FrLiCuPo₂ [I-4m2, tetragonal] / PET-MAD-S 1.6 (machine-learned potential) (remark: doubtful: it relaxed to a cell whose proportions differ from the given one's by over 8%) / min. optical phonon freq. at Γ (imag. as negative) 49.21 1/cm
BaSrCuGe [R3m, rhombohedral] / PBEsol / elastic constant C13 6.97 GPa / elastic constant C33 30.69 GPa / elastic constant C44 1.84 GPa / ħω_p (directional average) 2.461 eV / in-plane Drude plasma frequency 2.808 eV / c-axis Drude plasma frequency 1.547 eV
CsK₂Bi [Fm-3m, cubic] / r²SCAN / D_calc 4.107 g/cm3 / average nearest-neighbor distance 3.807 Å / a-axis length 8.791 Å / average distance from the Bi site to its 8 nearest neighbors 3.807 Å
ScInCdSe₃ [Cmcm, orthorhombic], in the unit cell of ScInZnSe₃ / r²SCAN / average electronic part of the relative permittivity 10.12 / static refractive index n(0) averaged over directions 3.181
NiAsTe [Pmn2₁, orthorhombic] / HISS / mean atomic volume 18.9 Å³ per atom
Ga₂PbBr₆ [R3, rhombohedral] / HSE06+D3 / calculated band-gap energy 3.43 eV
ScGa₂Al₂N₅ [R3m, rhombohedral], (0001) plane strained biaxially by +0.5% / HSE12 (remark: without LO-TO splitting) / highest optical phonon frequency at Γ 824 1/cm
In4Al3Sb3As4 [R3m] / PBEsol / D_calc 5.026 g/cm3 / average nearest-neighbor distance 2.593 Å / a-axis length 4.313 Å / length of lattice vector c 74.16 Å / average distance from the Al site to its 4 nearest neighbors 2.580 Å
Ba₃Ti₂O₇ [Fmm2, orthorhombic], -0.75% axial strain in the [010] direction / r²SCAN / distance from barium to the furthest atom in its first coordination sphere 2.959 Å / mean lateral strain ε_lat 0.301 %
YScN2 [Pmmn] / N12 / min. optical phonon freq. at Γ (imag. as negative) 105.9 1/cm
Cs2SrMnI5Br [I4mm] / r2SCAN+rVV10 / mean atomic volume 42.8 Å³ per atom
MgHfPt₂ [Fm-3m, cubic] / LDA / calculated band-gap energy 0.00 eV
Na₃InI₂Cl₄ [P-1, triclinic], (001) plane strained biaxially by +2% / PET-OMAD-S+D3(BJ) (machine-learned potential) / mean atomic volume 28.0 Å³ per atom
SrCuH₃ [Cmc2₁, orthorhombic], 5 GPa / HSE06 / calculated band-gap energy 2.18 eV
Ca₃Al₄Cd₂ [P-62m, hexagonal] / PBEsol / incompressibility 50 GPa
Li₂CdSnBr₆ [R3, rhombohedral], (10-10) plane strained biaxially by +1.5% / PBEsol / energy relative to the unstrained structure 1.406 meV/atom / mean in-plane stress σ_∥ (positive = tensile) 0.559 GPa
InSn [P4/mmm], +1% uniaxial strain along [100] / PBEsol (remark: doubtful: the k-mesh, or the interpolation on it, may be too coarse) / min. optical phonon freq. at Γ (imag. as negative) 26.00 1/cm
ScIr2In [P4/mmm] / PBEsol / incompressibility 195 GPa
InGa3Te2Se2 [R3m], +1% biaxial strain in the (0001) plane / rVV10 / mean atomic volume 30.1 Å³ per atom
LuZrF₆ [Fm-3m, cubic] / SevenNet-0 (machine-learned potential) / formation enthalpy -3.65 eV atom⁻¹
Cu₃Pd [R-3m, rhombohedral] / PBEsol / min. optical phonon freq. at Γ (imag. as negative) -43.22 1/cm
Ga₂AlPSb₂ [P3m1, trigonal], (10-10) plane strained biaxially by -1% / PBEsol / density of electronic states g(E) within roughly 0.2 eV on either side of the Fermi level 0.045 states/eV per atom / energy relative to the unstrained structure 1.923 meV/atom / mean in-plane stress σ_∥ (positive = tensile) -1.215 GPa
Fe₄AlGa₃Ge₄ [I4mm, tetragonal] / SevenNet-l3i5 (machine-learned potential) / mean atomic volume 14.7 Å³ per atom
rock-salt ScN [Fm-3m] / r²SCAN (remark: without LO-TO splitting) / highest optical phonon frequency at Γ 306 1/cm [measured: ScN (Fm-3m): highest zone-centre phonon = 340.7 cm⁻¹ (film, spectroscopic ellipsometry)]